{"formula": "triclinic (C6H16O3N2)Cl2·H2O", "sg": "P1", "xc": "r2SCAN+rVV10", "calculated Eg [eV]": 5.40}
{"formula": "orthorhombic Sc3MgSi", "sg": "Cmcm", "xc": "r²SCAN", "calculated Eg [eV]": 0.00}
{"formula": "monoclinic Sc2Ti2O7", "sg": "C2/m", "xc": "HSE", "calculated Eg [eV]": 3.96}
{"formula": "monoclinic ZrTiO4", "sg": "C2/m", "measured": "ZrTiO4 (alloy, Pbcn): band gap 3.65 eV (diffuse reflectance at room temperature)", "xc": "r²SCAN", "calculated Eg [eV]": 3.78}
{"formula": "triclinic Zn2In2NbN5", "sg": "P1", "xc": "r²SCAN", "calculated Eg [eV]": 1.09}
{"formula": "orthorhombic MgZn2Se3", "sg": "Imm2", "xc": "HSE", "calculated Eg [eV]": 2.77}
{"formula": "YScSe3", "sg": "Pnma", "xc": "G0W0 with spin-orbit coupling", "calculated Eg [eV]": 2.52}
{"formula": "tetragonal CuAlBPN4", "sg": "I-4", "xc": "HSE", "calculated Eg [eV]": 3.58}
{"formula": "cubic CsLi3Ge4", "sg": "P-43m", "xc": "HSE", "calculated Eg [eV]": 2.03}
{"formula": "cubic ThN", "sg": "Pm-3m", "xc": "r²SCAN", "calculated Eg [eV]": 0.00}
{"formula": "monoclinic Tl4SnS4", "sg": "P2/m", "measured": "Tl4SnS4 (P21/c): band gap 2.0 eV", "xc": "G0W0 with spin-orbit coupling", "calculated Eg [eV]": 1.33}
{"formula": "CaCu3SnTc3O12", "sg": "Pmmn", "xc": "r2SCAN+U", "calculated Eg [eV]": 0.87}